formula; space group; system; expt.; theory; result
zinc-blende ZnS; F-43m; (110) surface, 9.5 Å film; ionisation energy = 7.5 eV ((110) face, photoemission); PBEsol; ionization potential (IP) 6.0 eV
K2La2Si3CO12; Pm; -; -; SevenNet-0 (machine-learned potential); mean atomic volume 16 Å^3/atom
IrSi2; Fm-3m; (111) surface, 13.1 Å film; -; PET-OMat-S (machine-learned potential); surface energy σ 1.0 J/m^2
ε-Ag3Sn(100) surface; Pmmn; t_film = 7.3 Å; -; PBE; "mean nearest-neighbor separation 2.977 Å; separation of the film's two opposite outermost atomic planes 5.111 Å; smallest interatomic separation 2.916 Å"
zirconium titanate (ZrTiO4); P2_12_12; -; -; PBE; mean atomic volume 12 Å^3/atom
Fe6Co4NiPt; C2/m; -; -; PET-OMat-S (machine-learned potential); E_f 0.0 eV/atom
PtSTe(11-20) surface; P3m1; t_film = 7.7 Å; -; PBEsol; electronic density of states near the Fermi level (within about 0.2 eV) 0.724 states/eV per atom
SnSi3; Cmcm; neutral F interstitial, 32-atom cell; -; PBEsol; calculated energy gap between occupied and unoccupied states 0.000 eV
WTiO4(100) surface; Cmmm; t_film = 6.7 Å; -; PBE; surface energy σ 0.6 J/m^2
TaSi4C5; P3m1; Lu_Ta, 1/4 substitution; -; PBEsol; electronic density of states near the Fermi level (within about 0.4 eV) 0.159 states/eV per atom
1T-PtSe2; P-3m1; -; a = 3.72, c = 5.06 Å (CdI2 type (C6)); rev-vdW-DF2; "unit-cell edge length a 3.781 Å; lattice parameter c 4.997 Å"
Si2CGe; P3m1; -; -; GFN1-xTB (tight binding); electronic density of states near the Fermi level (within about 0.4 eV) 0.108 states/eV per atom